compound & space group & system & functional & remark & result & measured \\
\hline
HfWTe8 & P422 & - & DFT-PBE & - & cell volume per atom 31 A^3/atom & - \\
3C-silicon carbide & - & (001) biaxial strain, ε = -3% & DFT-PBE & without LO-TO splitting & highest Γ-point phonon frequency 817 cm-1 & unstrained SiC (3C (zinc blende), F-43m): highest zone-centre phonon = 797.5 cm⁻¹ (292 K, FTIR reflectance) \\
BePb2S2Se & P3m1 & - & GLLB-SC & - & average electron effective mass 0.66 m_0 & - \\
2H-elemental silver & - & (0001) biaxial strain, ε = -0.75% & PET-OMat-S (machine-learned potential) & - & ΔE vs. the undeformed cell 0.747 meV atom⁻¹; mean in-plane stress (negative in compression) -0.829 GPa & - \\
InAl3N4 & Cm & -1.5% uniaxial strain along [010] & DFT-r2SCAN & - & longest N bond length in the first coordination shell 2.119 Å; mean transverse strain ε_trans 0.369 % & - \\
C14 ScFe2 & P63/mmc & (10-10) biaxial strain, ε = -1% & DFT (LDA) & - & near-Fermi-level density of states (DOS, window half-width ≈ 0.4 eV) 0.903 states/eV per atom; degree of spin polarisation around EF 2.79 %; maximum local spin moment 1.619 μ_B & - \\
TiV3O8 & Cmmm & - & DFT-PBE & - & near-Fermi-level density of states (DOS, window half-width ≈ 0.4 eV) 0.479 states/eV per atom; degree of spin polarisation around EF 88.88 %; maximum local spin moment 0.811 μ_B & - \\
LiLaCdP2 & Pmmm & under an applied pressure of 10 GPa & DFT-r2SCAN & - & near-Fermi-level density of states (DOS, window half-width ≈ 0.2 eV) 0.180 states/eV per atom & - \\